First-principles data

(100)-oriented tetragonal Ga$_5$P$_3$As$_2$ surface in I-4m2, slab thickness = 5.9 Å; PBE+D4; calculated band gap 0.36 eV [measured: bulk GaAs0.4P0.6 (alloy, F-43m): band gap 2.1 eV (300 K)]
(11-20)-oriented trigonal Cd$_2$SeTe surface in P3m1, slab thickness = 6.6 Å; HSE06+D3(BJ); calculated band gap 2.66 eV
(11-20)-oriented trigonal CdHgSe$_2$ surface in P3m1, slab thickness = 6.6 Å; HSEsol; calculated band gap 2.07 eV
monoclinic Al$_3$Ga$_2$As$_2$P$_3$ in Cm; hybrid DFT (HSE06); calculated band gap 2.09 eV
ZrSiC2 in P63mc, (11-20) surface, 8.2 Å film; DFT (PBE) (remark: doubtful: the cells may differ in a second way, such as a distortion that only some of them made, so their differences needn't come from the stated change); calculated band gap 0.92 eV
Al$_3$CuLa, (100)-oriented film, thickness ≈ 8 Å, Ni substituted for the outermost Cu; optB86b-vdW; calculated band gap 0.00 eV
(11-20)-oriented hexagonal In$_2$SrSbP surface in P6$_3$mc, slab thickness = 4.4 Å; DFT (PBEsol); calculated band gap 0.52 eV
orthorhombic Zr$_2$Zn in Fmmm; PBE+D2; calculated band gap 0.00 eV
wurtzite AlAs in P63mc; HSE06@PBE; calculated band gap 2.36 eV [measured: AlAs (F-43m): band gap 2.16 eV (approximate)]
(11-20)-oriented rhombohedral Mg$_2$AsCl surface in R3m, slab thickness = 4.4 Å; DFT (PBEsol); calculated band gap 1.64 eV
Ge4SSe3 in Pm; rVV10; calculated band gap 0.96 eV [measured: GeS0.25Se0.75 (alloy, Pnma): band gap 1.27 eV (nanostructure, diffuse reflectance)]
orthorhombic Ge$_2$SSe in Pmc2$_1$, nanosheet, 1-layer; HSE06@PBE; calculated band gap 1.82 eV [measured: bulk Ge2SSe (alloy, Pnma): band gap 1.28 eV (optical absorption)]